PbSi7C8 (P3m1) | r²SCAN (remark: without LO-TO splitting) | ω_max(Γ) 955 1/cm
InGa3NSb3 (R3m) | GGA-PBE | crystallographic density Dx 5.675 g/cm^3 | avg. NN distance rNN 2.327 angstrom | a-axis length 8.323 angstrom | length of lattice vector c 10.29 angstrom | avg. NN distance at the N site (4 neighbors) 2.136 angstrom
orthorhombic Zn3SeTe2 (Imm2) | GGA-PBE (remark: without LO-TO splitting) | ω_max(Γ) 198 1/cm
triclinic Bi2Ti2V2O11 (P1) | PBE+U | a-axis length 3.855 angstrom | b-axis length 7.599 angstrom | length of lattice vector c 7.749 angstrom
CSi3 (P3m1) | r²SCAN | average volume per atom 14.8 Å³/atom
4H-germanium, -1.2% equibiaxial strain in (0001) | GGA-PBE (remark: without LO-TO splitting) | ω_max(Γ) 287 1/cm [measured: unstrained Ge (diamond type, Fd-3m): highest zone-centre phonon = 301 cm⁻¹ (Raman scattering)]
tetragonal RbKHg2F6 (P4/mmm) | GGA-PBEsol | average volume per atom 18.6 Å³/atom
trigonal CdPbSSe (P3m1) | r²SCAN | computed energy gap 1.32 eV
BaFe2HfO6 (P4/mmm) | HSEsol | largest atomic spin magnetic moment 4.229 μB
orthorhombic magnesium silicon arsenide (Pna21) | PET-OMat-S (machine-learned potential) | average volume per atom 24.2 Å³/atom
TaMoPt4Si6 (Pm), +1.6% uniaxial strain along [001] | DFT-LDA | mean density of states in a window of roughly ±0.4 eV centred on EF 0.247 states/eV per atom
gallium(II) selenide, free-standing 2D crystal, uniaxial strain of +1.5% parallel to the shortest primitive vector, no Poisson relaxation | GGA-PBEsol | electron affinity 3.92 eV
orthorhombic MnNiCl4 (Cmmm) | PW91 | largest atomic spin magnetic moment 4.189 μB
trigonal ordered Cs0.5Li1.5S (P-3m1), -2% equibiaxial strain in (0001) | r²SCAN+SOC | conduction-band effective mass 0.44 m₀
monoclinic ordered Sn0.25Ge0.75S (C2/m), cell parameters taken from SnGe3Se4 | HSE | computed smallest valence-to-conduction band gap at the same k-point 0.396 eV [measured: Sn0.25Ge0.75S (Pnma): smallest direct gap = 1.43 eV (nanostructure, diffuse reflectance)]
monoclinic Ga3AlN2P2 (Cm) | DFT-LDA | mean density of states in a window of roughly ±0.2 eV centred on EF 0.084 states/eV per atom
rhombohedral ZrCr4Nb3N8 (R3m), 10 GPa | DFT-LDA | mean density of states in a window of roughly ±0.4 eV centred on EF 0.460 states/eV per atom | spin polarization near the Fermi level -3.02 % | largest atomic spin magnetic moment 1.605 μB
monoclinic Bi4AsO4Br (C2/m), 0.5 GPa | PET-MAD-S 1.6+D3(BJ) (machine-learned potential) | average volume per atom 18.8 Å³/atom
wurtzite mercuric selenide, cell parameters taken from CdSe | GGA-PBEsol | avg. NN distance rNN 2.628 angstrom | avg. NN distance at the Hg site (4 neighbors) 2.630 angstrom
SrCaSn2O6 (Fm-3m) | GGA-PBEsol | a-axis length 8.088 angstrom | crystallographic density Dx 5.789 g/cm^3 | avg. NN distance rNN 2.189 angstrom
tetragonal SbAl (I41/amd) | WC | computed energy gap 0.00 eV [measured: SbAl (F-43m): band gap = 1.6 eV]
wurtzite boron nitride, +1.5% equibiaxial strain in (10-10) | GGA-PBEsol | εs 7.0 [measured: unstrained BN (hexagonal, P63/mmc): static permittivity = 4 (ceramic, at 1 MHz, hot-pressed)]
kesterite Ag2ZnSiSe4 | PBE0@PBE | computed smallest valence-to-conduction band gap at the same k-point 2.427 eV
trigonal Ta4CN3 (P-3m1) | MACE-MPA-0 (machine-learned potential) | C44 109.5 GPa